Calculated properties

Nb4C3N (space group P-6m2) by DFT (r2SCAN) → density 7.692 g cm⁻³, mean nearest-neighbour (NN) spacing 2.255 Å
Mn3Ga (space group Pm-3n, No. 223), uniaxial strain ε = +0.5% along [111] by PET-OMat-S (machine-learned potential) → strain energy Es 0.204 meV atom⁻¹, σ (uniaxial, tension positive) 1.147 GPa
MgSi2 (space group P-3m1, No. 164) by DFT-PBEsol → formation enthalpy 0.05 eV/atom
AuAg3In4 (space group P3m1), +2.4% uniaxial strain along [0001] by RPBE → mean density of states in a window of roughly ±0.2 eV centred on EF 0.298 states/eV per atom
LaZn2 (space group Imma, No. 74) by DFT (r2SCAN) → density 6.750 g cm⁻³, mean nearest-neighbour (NN) spacing 2.799 Å, lattice parameter a 4.672 Å, b-axis lattice constant 7.581 Å, lattice constant c 7.492 Å, Zn-site bond length averaged over the 4 nearest neighbours 2.703 Å; vs measured: a = 4.689, b = 7.638, c = 7.593 Å (diffraction, on the paper's own axes)
In2Al3As5 (space group R3m), +3% biaxial strain in the (0001) plane by LAK → electron effective mass 0.08 m0
Be (space group P63/mmc), -1.6% biaxial strain in the (0001) plane by optB86b-vdW (remark: without LO-TO splitting) → highest optical phonon frequency at Γ 697 cm-1
MnSe (space group P63/mmc), at 4 GPa by DFT-PBEsol (remark: not the ground state; without LO-TO splitting) → highest optical phonon frequency at Γ 223 cm-1
chalcopyrite MgSiP2, uniaxial strain ε = -1.6% along [001] by HSE06@PBE → theoretical minimum direct energy gap 1.839 eV; vs measured: unstrained MgSiP2 (chalcopyrite, I-42d): band gap 2.34 eV (UV-vis-NIR transmittance)
NbWMo2Ge8 (space group Pmmm, No. 47), uniaxial strain ε = +2% along [100] by DFT-PBEsol → volume per atom 15.3 Å³/atom
SiGe5N8 (space group Pm, No. 6), +2.4% biaxial strain parallel to (001), zero out-of-plane strain by DFT (LDA) → reciprocal of the direction-averaged inverse hole effective mass 1.317 m0
TaNb3Se6 (space group Pm, No. 6), -1% (001) biaxial strain by DFT-PBEsol → maximum first-shell bond length around niobium 2.938 Å, lattice strain Δd/d0 of the (001) planes 0.862 %
GeBi2Te4 (space group R3m) by DFT (LDA) (remark: doubtful) → electron effective mass 0.11 m0
MgZnSc4Se8 (space group F-43m, No. 216), -3% (001) biaxial strain by PBE0 → theoretical minimum direct energy gap 2.050 eV
Ce4AuCdCu2 (space group Pmmm, No. 47) by DFT-PBE → density 9.156 g cm⁻³, mean nearest-neighbour (NN) spacing 2.962 Å, lattice parameter a 4.270 Å, b-axis lattice constant 6.465 Å, lattice constant c 6.550 Å, Cd-site bond length averaged over the 12 nearest neighbours 3.314 Å
MgCd2HgTe4 (space group Cm, No. 8), +2.4% strain along [001], no Poisson relaxation by DFT-PBEsol → electron effective mass 0.06 m0
WO3 (space group Pm-3m, No. 221), -0.5% (001) biaxial strain by PET-OMat-S (machine-learned potential) → strain energy Es 1.417 meV atom⁻¹, average of the two in-plane principal stresses (tension taken as positive) -3.196 GPa
CuAlCr4S8 (space group F-43m, No. 216) by DFT-PBEsol → volume per atom 16.9 Å³/atom
Mg2CuGeO4 (space group Cm, No. 8) by DFT (LDA) → formation enthalpy -1.82 eV/atom
MgZn4O5 (space group P6_3mc, No. 186) by MACE-MPA-0 (machine-learned potential) → formation enthalpy -1.81 eV/atom
SnCu (space group P4/mmm) by PET-OMAD-S (machine-learned potential) → volume per atom 17.9 Å³/atom; vs measured: SnCu (P63/mmc): volume 19.33 Å³/atom (diffraction)
Hf2ZrVO8 (space group Pmm2, No. 25), in the Hf2ZrNbO8 lattice by DFT-PBE → mean nearest-neighbour (NN) spacing 2.041 Å, V-site bond length averaged over the 4 nearest neighbours 2.001 Å
Sn2S2SeTe (space group P3m1) by r²SCAN+rVV10 → lowest optical phonon frequency at Γ (imaginary shown as negative) -146.8 cm-1
In3GaAs4 (space group R3m, No. 160), -0.8% (0001) biaxial strain by DFT (r2SCAN) → volume per atom 26.8 Å³/atom
hexagonal diamond Si by DFT (r2SCAN) → volume per atom 20.1 Å³/atom; vs measured: Si (Fd-3m): volume 20.02 Å³/atom (298 K, diffraction)
hexagonal LuSi2, +1.5% biaxial strain parallel to (0001), zero out-of-plane strain by DFT-PBE → mean density of states in a window of roughly ±0.2 eV centred on EF 0.524 states/eV per atom, average vF 7.075 10⁵ m/s, strain energy Es 5.153 meV atom⁻¹, average of the two in-plane principal stresses (tension taken as positive) 3.211 GPa
51R-SiC (space group R3m, No. 160), uniaxial strain ε = +0.75% along [0001] by DFT (r2SCAN) → strain energy Es 1.018 meV atom⁻¹, σ (uniaxial, tension positive) 4.192 GPa
SiGe3O8 (space group C2, No. 5) by DFT-PBE → volume per atom 15.5 Å³/atom
CdSnO3 (space group R32, No. 155), uniaxial strain ε = +2.25% along [1-100] by DFT-PBEsol → lattice parameter a 5.658 Å, lattice constant c 14.35 Å, density 7.115 g cm⁻³, mean nearest-neighbour (NN) spacing 2.112 Å, d_min(O–first shell) 2.061 Å, maximum first-shell bond length around oxygen 2.213 Å; vs measured: unstrained CdSnO3 (perovskite type, Pnma): density 7.615 g/cm³ (X-ray cell volume)
LaScAl2O6 (space group P-3m1, No. 164) by SevenNet-0 (machine-learned potential) → isotropic shear modulus μ (Hill approximation) 63.53 GPa, Young's modulus (Voigt–Reuss–Hill average) 168.1 GPa, c11 196.8 GPa, c12 110.5 GPa, c13 145.3 GPa, c33 273.3 GPa
cubic AlP, -1.2% (110) biaxial strain by DFT (LDA) → strain energy Es 3.361 meV atom⁻¹, average of the two in-plane principal stresses (tension taken as positive) -2.170 GPa
orthorhombic PtSi by DFT (LDA) → mean density of states in a window of roughly ±0.4 eV centred on EF 0.244 states/eV per atom